DFT results

compound & space group & system & functional & remark & result & lab value \\
\hline
PbSiC$_3$ & R3m, rhombohedral & - & rev-vdW-DF2 & - & formation energy from the elements 1.13 eV atom⁻¹ & - \\
MoF3 & Pm-3m & - & LDA & - & magnetization M 0.00 μB per atom & - \\
MgCd$_3$Ga$_5$ & Fmm2, orthorhombic & sheared by +2.4% between the [100] and [001] axes & HSE06 & - & theoretical VBM–CBM gap 0.00 eV & - \\
TiTa2NiSi4 & Pmm2 & at 3 GPa & HSE12s & - & mean density of states in a window of roughly ±0.2 eV centred on E$_F$ 0.465 states/eV per atom & - \\
Ni$_7$AlGe$_2$ & I4/mmm, tetragonal & (001)-plane biaxial strain: +0.75% & r2SCAN & - & lattice strain Δd/d$_0$ of the (001) planes -1.017 % & - \\
Zr8MnNi & C2/m & - & PBEsol & - & average volume per atom 19.6 Å3/atom & - \\
CrWPt$_6$ & P-6m2, hexagonal & - & MACE-MPA-0 (machine-learned potential) & - & formation energy from the elements -0.21 eV atom⁻¹ & - \\
Mg$_2$RuH$_6$ & Fm-3m, cubic & under uniaxial strain of +2% in the [111] direction & MACE-MPA-0 (machine-learned potential) & - & average volume per atom 8.3 Å3/atom & - \\
CuCoS$_2$ & P6$_3$/mmc, hexagonal & - & PBEsol & - & average volume per atom 15.5 Å3/atom & - \\
ZrTiFe$_2$Ir$_2$In$_2$ & P-4m2, tetragonal & - & LDA & - & mean density of states in a window of roughly ±0.2 eV centred on E$_F$ 0.309 states/eV per atom & - \\
V2MoZrN4 & P-6m2 & - & HSE06 & - & lowest optical phonon frequency at Γ (imaginary shown as negative) 132.7 cm^-1 & - \\
Ti$_2$NbCu$_{12}$ & I4/m, tetragonal & external pressure of 5 GPa & PBEsol & - & mean density of states in a window of roughly ±0.4 eV centred on E$_F$ 0.558 states/eV per atom & - \\
ordered Mo$_{0.75}$W$_{0.25}$O$_3$ & Cm, monoclinic & (001)-plane biaxial strain: +2% & LDA & doubtful & direction-averaged hole mass m$_h$ (harmonic mean) 1.778 mₑ & - \\
Zr$_3$TaSe$_8$ & R-3m, rhombohedral & - & r2SCAN+rVV10 & - & average volume per atom 25.3 Å3/atom & - \\
wurtzite-stannite ZnCu2GeS4 & - & -0.8% uniaxial strain along [010] & r2SCAN & - & longest Cu–neighbour distance in the first coordination sphere 2.300 angstrom; ⟨ε$_⊥$⟩ 0.231 % & - \\
HfTiRuCo & P4mm, tetragonal & - & LDA & - & mean density of states in a window of roughly ±0.2 eV centred on E$_F$ 0.791 states/eV per atom; average Fermi velocity 2.920 10⁵ m/s & - \\
CrFCl$_2$ & Immm, orthorhombic & (001)-plane biaxial strain: +2% & HSE06+BSE & - & binding energy of the lowest Q = 0 exciton 2.669 eV & - \\
PuTl$_3$ & Pm-3m, cubic & (111)-plane biaxial strain: +4.5%, cell clamped out of plane & PBEsol & doubtful: the result may have an error that comes from the set-up or the analysis & max. atomic spin moment m$_s$ 5.439 μB & - \\
Ir$_2$BiAsS$_2$ & P2$_1$, monoclinic & - & HSE06 & - & theoretical VBM–CBM gap 1.68 eV & - \\
NbAu2 & P6/mmm & - & optB86b-vdW & - & average volume per atom 17.2 Å3/atom & volume = 16.69 Å³/atom (diffraction) \\
BiO$_2$ & C2/c, monoclinic & (100)-plane biaxial strain: -3% & HSE06 & - & theoretical smallest direct gap 2.686 eV; mean in-plane normal stress in the tension-positive convention -5.523 GPa & unstrained BiO2 (C2/c): optical gap = 2.0 eV (at an unstated temperature) \\
CoNi$_2$In$_3$ & P4/mmm, tetragonal & - & r2SCAN & - & magnetization M 0.24 μB per atom & - \\
AuAgZn2In2 & P3m1 & - & PBEsol & - & average volume per atom 19.4 Å3/atom & - \\
C$_7$H$_3$ClN$_2$O$_2$ & P-1, triclinic & - & r2SCAN+D3(BJ) & - & longest H–neighbour distance in the first coordination sphere 1.083 angstrom & - \\